ordered Hf0.5Zr0.5O2 in No. 109
functional: DFT-HSE06
computed VBM–CBM gap: 5.36 eV

ordered Ba0.5Ca0.5TiO3 in No. 123
functional: rVV10
computed VBM–CBM gap: 1.80 eV

ordered Nb0.5Ta0.5Al3 in No. 12
functional: DFT (LDA)
computed VBM–CBM gap: 0.00 eV

TaNbO5 in No. 6, +2% equibiaxial strain in (001), other strain components zero
functional: DFT-PBEsol
computed VBM–CBM gap: 1.48 eV

HfGeO4 in No. 59, lattice parameters set to HfZrO4 values
functional: SCAN
computed VBM–CBM gap: 0.66 eV

2H-AgInO2
functional: HSE06@PBE
computed VBM–CBM gap: 1.41 eV
experiment: AgInO2 (R-3m): optical gap = 2.1 eV (from a Tauc plot, at an unstated temperature, by diffuse reflectance, on a powder)

hexagonal La2O3 in P-3m1, -2.4% biaxial strain in the (0001) plane, other dimensions held
functional: GW (G0W0 from PBE)
computed VBM–CBM gap: 5.72 eV
experiment: unstrained La2O3 (hexagonal, P-3m1): band gap = 5.8 eV

Ta3AlC2 in P63/mmc, +2% uniaxial strain along [1-100]
functional: DFT-PBE
computed VBM–CBM gap: 0.00 eV

GeSi5 in C2/m, +1% uniaxial strain along [010]
functional: optB88-vdW
computed VBM–CBM gap: 0.56 eV

MoO3, sheet, +1.5% in-plane biaxial strain
functional: HSE06@PBE
computed VBM–CBM gap: 3.49 eV

ordered Ga4Sn0.5Ge0.5O8 in No. 2
functional: HSE06@PBE
computed VBM–CBM gap: 3.96 eV

SrCaHf2O6 in Fm-3m
functional: HSE03
computed VBM–CBM gap: 5.03 eV